First-principles data

According to WC, ordered W0.5Mo0.5Te2 in P-6m2 (+1.5% (0001) biaxial strain) has a theoretical band-gap energy of 0.67 eV.

At the PBE+D3(BJ) level, ordered MoS1.75Se0.25 in Pm (-1.5% (001) biaxial strain) shows an E_strained − E_unstrained of 6.980 meV atom⁻¹ and a mean in-plane stress σ∥ (positive = tensile) of -4.231 GPa.

According to PBEsol, cubic perovskite rubidium zinc fluoride in Pm-3m (+1% (110) biaxial strain) has an average volume per atom of 14.0 Å³ per atom. In experiments on unstrained RbZnF3 (P63/mmc), the volume is 14.50 Å³/atom (diffraction).

At the RPBE level, tantalum pentoxide in Cmmm (remark: doubtful: it includes the strain energy of another functional's geometry) shows an E_form of -2.64 eV atom⁻¹. Measurements on Ta2O5 (phase not stated) find a formation enthalpy of -489 kcal/mol (298 K).